Compound  Symmetry  System  measured  Theory  Remark  Result
beta-SeSn  Cmcm, #63  -0.75% biaxial strain in the (010) plane  unstrained SeSn (orthorhombic, Pnma): hole mass = 0.15 m_e (density-of-states)  LAK  -  hole mass (harmonic mean over directions) 0.116 m_e
w-BN  -  +2% biaxial strain in the (10-10) plane, other dimensions held  -  PET-OMat-S (machine-learned potential)  -  energy relative to the unstrained cell 14.02 meV/atom; mean in-plane stress, positive in tension 18.10 GPa
Cl4CoLi2  Cmmm, #65  -1.5% biaxial strain in the (001) plane  unstrained Cl4CoLi2 (Cmmm): saturation moment per atom = 0.34 μB (powder, in a saturating field, 2.5 K, SQUID magnetisation at 70 kOe)  DFT-PBEsol  -  net magnetic moment 0.43 μB per atom
O3PbTi  I4/mcm, #140  -  -  revPBE  -  computed band gap 1.61 eV
LiNa2S3  Amm2, #38  -  -  PW91  doubtful: it includes the strain energy of another functional's geometry  formation energy -0.86 eV per atom
GeO8Si2Sn  P3, #143  -  -  PBE+D3  -  hole mass (harmonic mean over directions) 2.338 m_e
Ge2MgO4Zn  Pm, #6  on the lattice of MgCdGe2O4  -  DFT-PBE  -  mean distance to the nearest neighbour 1.955 Å; mean distance from the Zn site to its 4 nearest neighbours 2.062 Å
β-BrHfN  -  -  -  DFT (LDA)  -  mean electron effective mass 0.97 electron masses
AuCuSn2  P-3m1  -  -  DFT-PBE  -  density of states within about 0.2 eV of the Fermi level 0.340 states/eV per atom; mean Fermi velocity 11.25 10⁵ m/s; shear modulus (Hill average) 25.30 GPa; Young's modulus (Hill average) 68.34 GPa; elastic constant C11 98.34 GPa; elastic constant C12 69.09 GPa
ordered Ge0.75Si0.25  P-6m2, #187  +2% uniaxial strain along [0001], other dimensions held  -  DFT-PBE  -  lowest optical phonon at the zone centre (negative if imaginary) 51.63 cm⁻¹
V4GaS8  F-43m  -  volume = 17.34 Å³/atom (diffraction)  DFT-PBEsol  -  volume 16.7 Å³ per atom
HfNZr  Pm, #6  -  -  DFT-PBEsol  -  volume 15.4 Å³ per atom
BaCr2O6Sr  Fm-3m, #225  -  -  DFT-PBEsol  not the ground state  net magnetic moment 0.40 μB per atom
MoSSe3W  P3m1, #156  +2% biaxial strain in the (0001) plane, other dimensions held  -  GW (G₀W₀@PBE)  -  computed band gap 1.15 eV
Cu2O  Pn-3m, #224  -  electron mass = 0.99 m_e (cuprite, polaron mass, uncorrected)  DFT-PBE  -  mean electron effective mass 0.96 electron masses
Co3GeHf3Si2  P-6, #174  on the lattice of Ti3Co3GeSi2  -  DFT-PBE  -  density of states within about 0.2 eV of the Fermi level 0.578 states/eV per atom
LiO3Os  R-3c, #167  -0.75% biaxial strain in the (0001) plane  -  PET-OMAD-S (machine-learned potential)  -  volume 9.7 Å³ per atom
SSeW  Pm, #6  -3.6% biaxial strain in the (001) plane  SSeW (Janus 2H-type monolayer, P3m1): highest zone-centre phonon = 423 cm⁻¹ (monolayer, 10 K, Raman)  r2SCAN+D3(BJ)-ATM  without LO-TO splitting  highest zone-center phonon frequency 440 cm⁻¹
S2V  -  two-dimensional structure, -3% uniaxial strain in its plane, at right angles to a shortest lattice vector  -  DFT (LDA)  -  density of states within about 0.2 eV of the Fermi level 0.809 states/eV per atom; spin polarisation near the Fermi level -7.97 %; largest spin moment on one atom 0.426 μB
TiVSi4  F222  -  -  PET-OMat-S (machine-learned potential)  -  volume 13.5 Å³ per atom
TiGeSi2O8  Imm2  -  -  MACE-MPA-0 (machine-learned potential)  -  shear modulus (Hill average) 152.5 GPa; Young's modulus (Hill average) 377.3 GPa; Poisson's ratio (Hill average) 0.237; longitudinal speed of sound in a polycrystal 9.770 km/s; transverse speed of sound in a polycrystal 5.735 km/s; elastic Debye temperature 906.8 K
Hf2Nb  P-3m1  -  -  DFT-PBEsol  -  volume 20.9 Å³ per atom
L12 AuCu3  Pm-3m, #221  -  volume = 13.08 Å³/atom (diffraction)  DFT-PBEsol  -  volume 12.8 Å³ per atom
ordered Hf0.5Zr0.5O2  Cmmm, #65  -  -  optB88-vdW  doubtful: it includes the strain energy of another functional's geometry  energy relative to the Pmmn structure 12.89 meV/atom